Computed values

hexagonal RuPt in No. 187, (11-20)-plane biaxial strain: -3% by PET-OMat-S (machine-learned potential) => average volume per atom 14 Å³/atom
germanium monoselenide, freestanding sheet, in-plane strain: +1.5%, biaxial by HSE06@PBE => VBM depth below vacuum 4.6 eV
tetragonal ordered Mg0.5Zn0.5O in No. 123, +3% (001) biaxial strain, out-of-plane dimension fixed by GW (G₀W₀@PBE) => calculated lowest direct bandgap 3.442 eV; vs lab value: Mg0.5Zn0.5O (alloy, P63mc): band gap 4.5 eV (film)
tetragonal GeSn2 in No. 119 by PBEsol (remark: doubtful) => average DOS within approximately ±0.2 eV of the Fermi level 0.079 states/eV per atom
tetragonal LiCd2Al2 in No. 129 by PBEsol => average volume per atom 21 Å³/atom
tetragonal ordered Mg0.25Zn0.75O in No. 121 by HSE06@PBE => calculated bandgap energy 3.0 eV; vs lab value: Mg0.25Zn0.75O (alloy, wurtzite, P63mc): band gap 3.8 eV (film, 300 K, optical absorption)
tetragonal BaGd2FeSe5 in No. 140 by PBE+U => average volume per atom 26 Å³/atom
monoclinic ZrGeSi2O8 in No. 10, (100)-plane biaxial strain: -1% by PBE => longest Si–neighbour distance in the first coordination sphere 1.844 Å, strain perpendicular to the (100) plane 1.062 %
monoclinic AuCu5Sn4Bi2 in No. 8, -2.25% (001) biaxial strain, out-of-plane dimension fixed by PBEsol (remark: doubtful) => energy relative to the unstrained structure 14.36 meV per atom
orthorhombic TaTiSi2 in No. 65 by LDA => ρ_calc 8.083 g/cm³, average nearest-neighbor distance 2.541 Å, length of lattice vector a 3.512 Å, unit cell dimension b 4.470 Å, c-axis lattice parameter 7.459 Å, mean distance d_avg of the 12 nearest atoms from the Ta site 2.798 Å
hexagonal Ta2NbN3 in No. 174, (10-10)-plane biaxial strain: -2% by revTPSS (remark: doubtful: the average over energy may be far from the value at the Fermi level itself, and can even change the other way) => average DOS within approximately ±0.2 eV of the Fermi level 0.102 states/eV per atom
alpha-quartz SiO2 in P3221 by PET-MAD-S 1.6 (machine-learned potential) => average volume per atom 13 Å³/atom; vs lab value: volume 12.56 Å³/atom (diffraction)